Computed values

## VS2, two-dimensional structure
LDA (VWN) results
density of states within about 0.2 eV of the Fermi energy: 0.753 states/eV per atom
electron spin polarization in an energy window around E_F: -17.24 %
maximum local spin moment: 0.486 Bohr magnetons

## beta-LiAl [Fd-3m], at 2.5 GPa
DFT-r2SCAN results
density of states within about 0.2 eV of the Fermi energy: 0.119 states/eV per atom
m.p.: 1115 K
experimental value: LiAl (Fd-3m) at ambient pressure: melting point = 718 °C

## EuH2 [Pnma], +1.5% biaxial strain in the (001) plane
SevenNet-l3i5+D3(BJ) (machine-learned potential) results
strain energy per atom: 1.460 meV atom⁻¹
avg. in-plane stress (+ = tension): 1.188 GPa

## Na2AgI3 [P-3m1, No. 164]
DFT-r2SCAN results
electron effective mass m*: 0.27 m0

## ordered Ge0.125Si0.875 [Cm, No. 8], under an applied pressure of 1 GPa
DFT-PBEsol results
cell volume per atom: 20 Å³ per atom

## Ca3SSe2 [P-6m2, No. 187], P-6m2 ordering, 38% unlike pairs
GLLB-SC results
calculated band-gap energy: 4.4 eV

## RbTlO [P4/nmm, No. 129]
revPBE+D3(BJ) results
remark: doubtful: it relaxed to a cell whose proportions differ from the given one's by over 8%
elastic constant C44: -3.38 GPa

## Cd5S4Se [Cm]
DFT-PBEsol results
cell volume per atom: 26 Å³ per atom

## c-TiS2
DFT-PBEsol results
cell volume per atom: 18 Å³ per atom
experimental value: TiS2 (C2/m): volume = 39.12 Å³/atom (diffraction)

## CaV2O5 [Pmmn, No. 59]
PBE+U results
net magnetic moment μ: 0.0 Bohr magnetons per atom

## hexagonal BaVSe3 [P63/mmc], -3% biaxial strain in the (0001) plane
DFT-PBE results
strain component in the direction normal to (0001): 2.006 %

## TaSi2CGe2 [P3m1]
revPBE results
density of states within about 0.2 eV of the Fermi energy: 0.480 states/eV per atom